Calculated properties

crystal	space group	case	functional	remark	formation energy from the elements [eV atom⁻¹]	lab value
Ba2ZrPbO6	P4/mmm	-	DFT (PBEsol)	-	-2.59	-
6H-CSi	-	P63mc configuration 2 prior to optimization	revTPSS	doubtful: it includes the strain energy of another functional's geometry	-0.37	formation enthalpy = -65.2 kJ/mol (6H, 298 K)
ordered Ge0.5Si2.5N4	I-4	-	DFT (PBEsol)	doubtful: it includes the strain energy of another functional's geometry	-1.00	-
rhombohedral alite (Ca3O5Si)	-	-	SevenNet-l3i5 (machine-learned potential)	-	-3.00	formation enthalpy = -2929 kJ/mol (hatrurite, 298 K)
CaINZn	R3m	-	r²SCAN+SOC	doubtful: it includes the strain energy of another functional's geometry	-0.71	-
TiCuNi2	R3m	-	DFT (PBEsol)	-	0.03	-
AgCa	Cmcm	-	PW91	doubtful: it includes the strain energy of another functional's geometry	-0.37	formation enthalpy = -56 kJ/mol, or -0.2902 eV/atom (alpha-TlI type, solution calorimetry)
Li2NbO6Ta	P4/mmm	-	SevenNet-l3i5 (machine-learned potential)	-	-2.44	-
KMgBi	P4/nmm	-	DFT (PBEsol)	-	-0.50	-
O8Si3Ti	P-6m2	P-6m2 site ordering, fraction of unlike pairs = 50%	MACE-MPA-0+D3(BJ) (machine-learned potential)	-	-2.95	-
Ba2Ca2MgO8Pd3	P4/mmm	-	DFT (PBE)	doubtful: it includes the strain energy of another functional's geometry	-1.65	-
ordered Ge1.5Si1.5N4	R3	-	PBE+D3(BJ)	doubtful: it includes the strain energy of another functional's geometry	-0.58	-
BiS4SbSn	R3m	-	DFT (LDA)	-	-0.39	-
AlB3N3P	Imm2	-	DFT (LDA)	doubtful: it includes the strain energy of another functional's geometry	-0.94	-
MoN2Zr	P-3m1	-	DFT (PBE)	-	-0.84	-
AgCuTi2	P4mm	-	DFT (r2SCAN)	-	-0.08	-